ScAlO₃ in R3̄, no. 148 by SevenNet-l3i5 (machine-learned potential) -> mean atomic volume 10.3 Å³ per atom [measured: ScAlO3 (Pnma): volume = 9.30 Å³/atom (diffraction)]
ordered Sr₂Mg₀.₅Zn₀.₅N₂ in Cmmm, no. 65 by DFT (r2SCAN) -> mean atomic volume 19.6 Å³ per atom
ordered Mg₀.₅Cd₀.₅Te in P3m1, no. 156 by DFT (r2SCAN) -> mean atomic volume 34.5 Å³ per atom
orthorhombic perovskite NaSbO₃ by SevenNet-0 (machine-learned potential) -> mean atomic volume 11.8 Å³ per atom [measured: volume = 11.21 Å³/atom (diffraction)]
cubic Ag₂O by DFT (LDA) -> mean atomic volume 16.9 Å³ per atom [measured: volume = 17.98 Å³/atom (diffraction)]
SnSiGe2 in R3m by DFT-PBEsol -> mean atomic volume 24.8 Å³ per atom
CuZnAl4 in I422 by PET-OMat-S (machine-learned potential) -> mean atomic volume 15.6 Å³ per atom
Al₂S₃ in R3̄c, no. 167 by DFT (r2SCAN) -> mean atomic volume 17.2 Å³ per atom